Calculated properties

| Crystal | Symmetry | System | Functional | Result | experimental value |
|---|---|---|---|---|---|
| YSc2InN4 | I-4m2 | - | Hartree-Fock | calculated lowest direct bandgap 9.047 eV | - |
| rutile SnO2 | P42/mnm | +1.2% uniaxial strain along [001] | r²SCANh | calculated lowest direct bandgap 2.540 eV | SnO2 (P42/mnm): band gap 3.5 eV (n-type electrode) |
| MgCd4ZnS6 | P3m1 | - | LDA | calculated lowest direct bandgap 1.165 eV | - |
| NSe2 | Im-3 | - | r²SCAN+D3(BJ) | calculated lowest direct bandgap 0.406 eV | - |
| RbO2Cl | Cmcm | -0.5% (001) biaxial strain | HSE06 | calculated lowest direct bandgap 4.732 eV | - |
| ZnGeN2 | R-3m | +1% biaxial strain in the (10-10) plane | mBJ | calculated lowest direct bandgap 2.337 eV | unstrained ZnGeN2 (Pna21): band gap 3.2 eV (powder, diffuse reflectance at room temperature) |
| CsBaBr3 | Pnma | - | HISS | calculated lowest direct bandgap 6.051 eV; orientationally averaged effective hole mass (harmonic average) 1.640 m_e; VRH shear modulus G 6.17 GPa; Young's modulus E in the Hill approximation 16.18 GPa; Poisson's ratio (Voigt–Reuss–Hill average) 0.310; v_L (polycrystal) 2.355 km s⁻¹ | - |
| Ge5SnN8 | R-3m | - | HSE06 | calculated lowest direct bandgap 2.689 eV | - |
| Hg3S2Se | C2/c | - | r²SCANh | calculated lowest direct bandgap 2.355 eV | - |
| LuTaS4 | C2/c | +1.5% axial strain along [001] at fixed cross-section | HSE12+SOC | calculated lowest direct bandgap 1.751 eV; ΔE vs. the undeformed cell 2.483 meV/atom; stress along the uniaxial loading direction (positive for tension) 2.502 GPa | - |
| CdY4Se7 | Cm | - | evGW0@PBEsol | calculated lowest direct bandgap 2.149 eV | - |
| B3P2Sb | Imm2 | at 2 GPa | LDA | calculated lowest direct bandgap 0.812 eV | - |
| NSe | C2/c | - | HSE06+D3(BJ) | calculated lowest direct bandgap 2.917 eV | - |
| MgCd2S3 | P3m1 | -2% (0001) biaxial strain | HSE06 | calculated lowest direct bandgap 2.501 eV | - |
| BeHg2Zn2S5 | R3m | - | DSH | calculated lowest direct bandgap 2.088 eV | - |
| Cs2SrCdBi2 | P-4m2 | same cell size and shape as Cs2SrMgBi2 | LAK | calculated lowest direct bandgap 0.445 eV | - |
| CdIn2HfO6 | R3 | same cell size and shape as CdIn2GeO6 | rMS-RPBEl | calculated lowest direct bandgap 2.610 eV | - |
| MgCd4O5 | I-4 | -1.5% [001] uniaxial strain | PBEsol0+SOC | calculated lowest direct bandgap 2.237 eV; ΔE vs. the undeformed cell 0.318 meV/atom; stress along the uniaxial loading direction (positive for tension) -0.440 GPa | - |
| orthorhombic SiS2 | Ibam | +3% uniaxial strain along [100] | r²SCAN+D3(BJ) | calculated lowest direct bandgap 3.442 eV | - |
| GaAl3N4 | P3m1 | -0.75% [0001] uniaxial strain | r2SCAN | calculated lowest direct bandgap 3.980 eV | Al0.75Ga0.25N (alloy, wurtzite, P63mc): band gap 5.25 eV (film, 300 K, deep-UV photoluminescence) |
| InBP2 | Pmc2_1 | - | HSE06 | calculated lowest direct bandgap 1.015 eV | - |
| K2SnH6 | Fm-3m | - | r²SCAN0 | calculated lowest direct bandgap 3.625 eV | - |
| In2GaAlO6 | P-6m2 | +2.4% (0001) biaxial strain | PBE0 | calculated lowest direct bandgap 4.339 eV | - |
| ε-FeSi | - | under biaxial strain of +3% in the (001) plane, other dimensions fixed | r2SCAN | calculated lowest direct bandgap 0.315 eV | unstrained FeSi (cubic FeSi (B20), P213): smallest direct gap 0.07 eV (single crystal, 7 K, spectroscopic ellipsometry) |
| In2GaAl2Sb5 | Imm2 | - | HSE06 | calculated lowest direct bandgap 1.024 eV | - |
| PB3O6 | C2 | - | mTASK | calculated lowest direct bandgap 6.249 eV | - |
| Al4NPAs2 | P-42m | - | HSE06 | calculated lowest direct bandgap 0.690 eV; VRH shear modulus G 56.87 GPa; Young's modulus E in the Hill approximation 143.4 GPa; c11 153.8 GPa; c12 72.89 GPa; c13 73.18 GPa | - |
| Mg2SSe | R-3m | -1% (0001) biaxial strain | MN12-SX | calculated lowest direct bandgap 4.192 eV | - |
| KMg4Sb3 | P4/mmm | - | MS0 | calculated lowest direct bandgap 1.296 eV | - |
| Li2MgZnH6 | R3 | at 3 GPa | PBEsol | calculated lowest direct bandgap 2.679 eV | - |
| CaAl2O4 | P21/m | +1.6% biaxial strain in the (001) plane | DSH | calculated lowest direct bandgap 8.720 eV | - |
| BeCd4SSe4 | Imm2 | - | HSE06 | calculated lowest direct bandgap 1.789 eV | - |